Simulation summary

Formula	Space group	System	Functional	Remark	Result	measured
Cs2ZrBr6 (cesium zirconium bromide)	P-3m1	-	r2SCAN	doubtful	CBM effective mass 2.12 m₀	-
In3Pd2Cu	P4/mmm	-	SG4	-	D(E) averaged from about 0.2 eV below to about 0.2 eV above E_F 0.325 states/eV per atom	-
Cd2Nb	P6/mmm	-	HISS+SOC	without LO-TO splitting	top zone-centre optical mode 195 cm^-1	-
AlGaIn3P5	R3m	-	HSE06	-	calculated band-gap energy 1.54 eV	-
SnInCuSe4	I-4	-	PBEsol	-	calculated min. direct gap 0.192 eV	-
V5TiC4N2	C2	-	HSE03	-	calculated band-gap energy 0.00 eV	-
Ag2HgSnSTe3	Cm	-	PBEsol	without LO-TO splitting	top zone-centre optical mode 288 cm^-1	-
BaAlZn2Ga2	P-3m1	-	r2SCAN	-	E_f -0.24 eV atom⁻¹	-
In5N4As	I-4m2	-	HSE06	-	calculated band-gap energy 0.00 eV	-
Mn4PdCo3	Im-3m	-	HSE06	-	calculated band-gap energy 0.00 eV	-
ZnSc3O	Pm-3m	-	vdW-DF-C09	-	cell volume per atom 16.0 A^3/atom	-
beta-Si3N4	P63/m	-2.25% uniaxial strain along [11-20]	HSE06	-	calculated min. direct gap 5.965 eV	unstrained Si3N4 (γ, spinel, Fd-3m): band gap = 5.05 eV (direct)
AlGa2InP4	I-4	-	PBEsol	without LO-TO splitting	top zone-centre optical mode 419 cm^-1	-
full-Heusler SnNi2Hf	-	-	PET-OMat-S (machine-learned potential)	-	cell volume per atom 15.4 A^3/atom	volume = 15.19 Å³/atom (diffraction)
Cs2SiS3	C2/m	-0.75% uniaxial strain along [010]	r2SCAN	-	longest Cs bond length in the first coordination shell 3.937 Å; mean lateral strain ε_lat 0.145 %	-
SnCaS2	P4/mmm	+3% biaxial strain in the (001) plane, other dimensions held	r2SCAN+rVV10	-	E_strain 19.70 meV/atom; average of the two in-plane principal stresses (tension taken as positive) 4.104 GPa	-